Measurements on LaOs2 (Fd-3m) find a volume of 19.29 Å³/atom (diffraction). According to HSE06, C15 LaOs$_{2}$ has a volume of 19.0 Å³ per atom.

In the lab, Ba2LaNbO6 (C2/m) shows a volume of 15.61 Å³/atom (300 K, diffraction). At the r2SCAN level, Ba$_{2}$LaNbO$_{6}$ (barium lanthanum niobium oxide) (space group #12) shows a volume of 16.2 Å³ per atom.

At the MACE-MPA-0 (machine-learned potential) level, HfZrSiO$_{6}$ (space group #107) shows a volume of 10.1 Å³ per atom.

At the r2SCAN level, ordered Sr$_{0.2}$Ca$_{0.8}$Ag (space group #123) (+1% biaxial strain parallel to (001)) shows a volume of 26.3 Å³ per atom.

According to r2SCAN, Zr2AgNi3In2 (space group P-4m2) (-1.5% uniaxial strain along [001]) has a volume of 16.3 Å³ per atom.

According to PET-OMat-S (machine-learned potential), Cu₂CeP₂ (space group No. 139) has a volume of 16.0 Å³ per atom.

At the r²SCAN+rVV10 level, PbSrPBr (space group #160) (under uniaxial strain of +0.5% in the [1$\bar{1}$00] direction) shows a volume of 30.9 Å³ per atom.

At the PET-MAD-S 1.6 (machine-learned potential) level, Y$_{4}$Rh$_{3}$Pt intermetallic (space group #123) (+2% biaxial strain parallel to (110)) shows a volume of 20.7 Å³ per atom.

At the r2SCAN level, Nb$_{3}$CrC$_{3}$ (niobium chromium carbide) (space group #160) shows a volume of 11.6 Å³ per atom.

Experiment gives unstrained YIr2Si2 (P4/nmm) a volume of 16.12 Å³/atom (293 K, diffraction). At the PBEsol level, YIr2Si2 (space group P4/nmm) (-2.4% uniaxial strain along [001]) shows a volume of 16.3 Å³ per atom.

At the r2SCAN level, Ag$_{2}$HgGeS$_{2}$Te$_{2}$ (space group #40) shows a volume of 27.5 Å³ per atom.

At the PET-OMat-S (machine-learned potential) level, ordered MgZn$_{0.75}$Cd$_{0.25}$LaIn (space group #215) shows a volume of 25.3 Å³ per atom.

According to PBEsol, MgMnRu$_{2}$ intermetallic (space group #166) has a volume of 13.3 Å³ per atom.

According to MS-PBEl, PbSn4MgSe6 (space group P2/m) has a volume of 26.9 Å³ per atom.

According to PBEsol, Cu$_{2}$Ti$_{3}$O$_{8}$ (copper titanium oxide) (space group #12) has a volume of 10.7 Å³ per atom.

According to r2SCAN, Y$_{3}$Tl intermetallic (space group #221) has a volume of 28.7 Å³ per atom.